DFT results

We ran MACE-MPA-0+D3(BJ) (machine-learned potential) on tetragonal ZnIn2SiP4 (I-42m, No. 121) and found that its ΔH_f is -0.22 eV per atom. When rhombohedral In3GaSe2S2 (R3m, No. 160) (P = 4.5 GPa) is calculated with r2SCAN+D3(BJ), the lowest optical phonon frequency at Γ (imaginary shown as negative) is 33.84 cm^-1. When Mg3Hf2 (R-3m) is calculated with HSE, the ΔH_f is 0.03 eV per atom. When tetragonal LuSF (P4/nmm, No. 129) is calculated with PBE0+SOC, the atomic volume is 15.4 Å3/atom. Measurements on LuSF (R-3m) find a volume of 18.72 Å³/atom (diffraction). We ran r²SCAN on cubic intermetallic TiTaW2 (F-43m, No. 216) and found that its ΔH_f is -0.02 eV per atom. We ran HSE on cubic intermetallic Mg4Au4Al3Ga (P-43m, No. 215) and found that its lowest optical phonon frequency at Γ (imaginary shown as negative) is 71.46 cm^-1. We ran vdW-DF-C09 on HfZrS3Te (Cm) (+1.5% biaxial strain in the (100) plane, other dimensions held) (remark: doubtful: the gap is so narrow that the bands may be crossed or inverted) and found that its calculated E_g (direct) is 0.245 eV. When Cd2Be5Te7 (R3m) is calculated with MACE-MPA-0 (machine-learned potential), the atomic volume is 26.4 Å3/atom.